Calculated properties

Crystal & Symmetry & Case & Functional & Remark & E$_{f}$ [eV/atom] & experimental value \\
\hline
CGe$_{2}$Si$_{2}$Ta & P3m1 & - & DFT-PBE & doubtful: it includes the strain energy of another functional's geometry & 0.28 & - \\
AlB$_{7}$P$_{8}$ & Imm2 & - & r²SCAN+rVV10 & doubtful: it includes the strain energy of another functional's geometry & 0.09 & - \\
AgCr$_{2}$O$_{6}$Y & Pmn2$_{1}$ & - & PBE+U & - & -2.22 & - \\
Cd$_{2}$GaTb & Fm$\bar{3}$m & - & DFT-PBEsol & - & -0.23 & - \\
Zn2SSe & Cm & - & r²SCAN+D4 & doubtful: it includes the strain energy of another functional's geometry & -0.92 & - \\
MoO$_{6}$W & C2/m & - & SCAN & - & -2.13 & - \\
KVOF3 & C2/m & - & PBE+U & - & -3.00 & - \\
HfO$_{6}$Pb$_{2}$Sn & Pmm2 & - & DFT-PBE & - & -1.98 & - \\
Cd3Zn2S3Se2 & Cm & - & DFT-PBEsol & - & -0.64 & - \\
La$_{2}$Mn$_{9}$Ru$_{5}$ & I$\bar{4}$2m & - & DFT-PBE & - & 0.21 & - \\
IrNiSi$_{2}$ & Pmc2$_{1}$ & - & DFT (LDA) & doubtful: it includes the strain energy of another functional's geometry & -0.64 & - \\
S$_{4}$SnV & P$\bar{3}$m1 & - & r²SCAN+rVV10 & doubtful: it includes the strain energy of another functional's geometry & -0.59 & - \\
GeSiW & I4mm & - & rVV10 & - & 0.03 & - \\
AlInO$_{4}$Sr & R3m & - & DFT-PBE & doubtful: it includes the strain energy of another functional's geometry & -2.20 & - \\
InSbSeTe$_{2}$ & R3m & - & DFT (LDA) & - & -0.26 & - \\
HfSe$_{10}$Zr$_{4}$ & Immm & - & DFT (r2SCAN) & - & -1.19 & - \\
LaZn & Pm$\bar{3}$m & - & DFT (LDA) & - & -0.27 & formation enthalpy -59.99 kJ/mol, or -0.3109 eV/atom (powder, 298 K, solution calorimetry in liquid tin) \\
F$_{2}$HSc & P4/mmm & - & DFT (LDA) & - & -2.87 & - \\
Se$_{4}$SnZr & - & 2D form & AM05 & - & -0.84 & - \\
C$_{3}$NbWZr & P3m1 & - & PET-OMAD-S (machine-learned potential) & - & -0.52 & - \\
Se$_{4}$SnW & P3m1 & - & DFT (LDA) & - & -0.23 & - \\
zinc-blende GeSn & - & - & DFT (r2SCAN) & - & 0.03 & - \\
TaPtSe4 & P2/m & - & rev-vdW-DF2 & - & -0.48 & - \\
SZr$_{3}$ & P6$_{3}$22 & - & SevenNet-0 (machine-learned potential) & doubtful: it relaxed to a cell whose proportions differ from the given one's by over 8% & -0.68 & - \\
BaLu$_{2}$Ta & P$\bar{6}$m2 & - & DFT-PBE & doubtful: it includes the strain energy of another functional's geometry & 0.48 & - \\
O$_{6}$ReSr$_{2}$Ti & Fm$\bar{3}$m & - & DFT (r2SCAN) & doubtful: it includes the strain energy of another functional's geometry & -2.87 & - \\
Cd2OFCl & Cmme & - & DFT-PBE & - & -1.34 & - \\
BeO$_{2}$Zn & P3m1 & - & r²SCAN+D3(BJ) & - & -2.14 & - \\
K2Fe12P7 & P-6 & - & DFT-PBE & - & -0.31 & - \\
As$_{2}$CuGaK & P$\bar{4}$m2 & - & DFT (LDA) & - & -0.20 & - \\
Li$_{2}$NbO$_{6}$Ta & R$\bar{3}$ & - & DFT (LDA) & doubtful: it includes the strain energy of another functional's geometry & -2.94 & - \\
Ba$_{3}$CaOP$_{2}$ & P4/mmm & - & DFT (r2SCAN) & doubtful: it includes the strain energy of another functional's geometry & -1.44 & - \\